r2SCAN meta-GGA predicts that Cd2TeO5 (space group C2/c) has a Young's modulus of elasticity of 101 GPa.
r2SCAN meta-GGA predicts that In$_2$Nb$_5$ (space group I4/mmm, no. 139) has a modulus of rigidity of 63 GPa and a Young's modulus of elasticity of 164 GPa.
r2SCAN meta-GGA gives B$_2$CaPd$_8$Y (space group P6/mmm, no. 191) an atomic volume of 15.9 Å³/atom.
the study of a defect (r2SCAN, against HSE06's band edges) gives a tin substitutional on antimony in Ag$_3$S$_4$Sb (space group Pmn2$_1$, no. 31) an E$_{form}$ (mid-gap Fermi level, growth conditions favoring the defect) of 0.29 eV.
DFT (PBEsol) predicts that the (103) surface of Sc3As2Se (space group Immm) has a specific surface energy of 0.71 J m-2.
r2SCAN meta-GGA predicts that the nickel interstitial in Ba$_2$CaO$_3$ (space group P$\bar{3}$m1, no. 164) has a Ni–host binding energy for a single guest atom of -2.18 eV, a lattice volume expansion due to a single nickel interstitial of 32.9 Å3 and a difference in total cell magnetic moment (with minus without one interstitial Ni atom) of 0.00 Bohr magnetons.
r2SCAN meta-GGA gives N$_2$Sc$_3$Sn (space group P6$_3$/mmc, no. 194) a modulus of rigidity of 99 GPa and a Young's modulus of elasticity of 240 GPa.
r2SCAN meta-GGA predicts that BaCu2SnS4 (space group P3121) has a theoretical E$_g$ of 0.75 eV. As measured, it has a band gap of 1.96 eV (powder).
r2SCAN meta-GGA predicts that a (0001)-oriented AlCo$_2$Si$_2$ surface (space group P$\bar{3}$m1, no. 164) (NM calculation) has a work function φ of 5.07 eV.
the study of a defect (r2SCAN, against HSE06's band edges) gives a cadmium substitutional on silver in Ag$_2$GeHgS$_3$Se (space group Cm, no. 8) an E$_{form}$ (mid-gap Fermi level, growth conditions favoring the defect) of 0.03 eV.
r2SCAN meta-GGA gives CoSn$_5$Sr$_3$ (space group Cmcm, no. 63) (NM calculation) an atomic volume of 29.0 Å³/atom.
r2SCAN meta-GGA gives the hydrogen interstitial in CN$_4$Zr$_5$ (space group R$\bar{3}$m, no. 166) a H–host binding energy for a single guest atom of -1.36 eV, a lattice volume expansion due to a single hydrogen interstitial of 2.4 Å3 and a difference in total cell magnetic moment (with minus without one interstitial H atom) of 0.00 Bohr magnetons.
the study of adsorption in BEEF-vdW (on RPBE's structures) predicts that a (10$\bar{1}$4)-oriented NTiZr$_2$ surface (space group R$\bar{3}$m, no. 166) (slab: large) has a BEEF-vdW error estimate for E$_{ads}$(H) of 0.14 eV.
HSE06 hybrid DFT gives Ga2CuAsSe2 (space group I-4m2, tetragonal) a theoretical minimum direct energy gap of 0.94 eV and a theoretical energy gap including spin-orbit interaction of 0.86 eV.
r2SCAN+rVV10 predicts that BaO$_2$Zn (space group Cmcm, no. 63) has a modulus of rigidity of 50 GPa and a Young's modulus of elasticity of 130 GPa.
r2SCAN meta-GGA predicts that a neutral nitrogen-site vacancy in B$_2$La$_3$N$_4$ (space group Immm, no. 71) has a vacancy-induced change in total magnetic moment of 0.00 Bohr magnetons.
a learned potential gives Cd$_2$P$_4$SiSn (space group I$\bar{4}$, no. 82) (pair: Si Sn) a minimum MLIP antisite pair formation energy (cells relaxed with the MLIP, not with DFT) of 0.19 eV and an E(lowest other ordering) − E(crystal) from an ML potential (ML-relaxed cells without DFT relaxation, smallest cells only unless clearly negative in another) of 1 meV/atom.
OFR2 gives Mg6GaSn2 (space group Immm) a net spin moment of 0.00 μB/atom.
r2SCAN meta-GGA predicts that FeO$_6$Sc$_3$ (space group R$\bar{3}$, no. 148) (remark: the magnetic order is undecided) has a largest atomic magnetic moment of 3.96 Bohr magnetons, a volume magnetization μ$_{0M}$ of 0.00 T and a min(E$_{non}$-FM) − E$_{FM}$ of -6 meV per magnetic atom.
r2SCAN meta-GGA predicts that the (11-20) surface of Sr3MoO6 (space group R-3) has a specific surface energy of 0.81 J m-2.
r2SCAN+U+rVV10 predicts that Mg3CoCr8F48 (space group P-1) has an E$_f$ of -2.53 eV atom⁻¹.
HSE06 hybrid DFT gives Cs2GeSe4 (space group C2/m) a theoretical E$_g$ of 2.58 eV.
r2SCAN meta-GGA gives a (010)-oriented beta-AsLiSe$_2$ surface a ΔE$_{ads}$ of undissociated H$_2$ at the r²SCAN level of -0.07 eV.
PBE0 gives CrO$_{32}$Si$_7$Zr$_8$ (space group I$\bar{4}$, no. 82) a theoretical E$_g$ of 4.33 eV.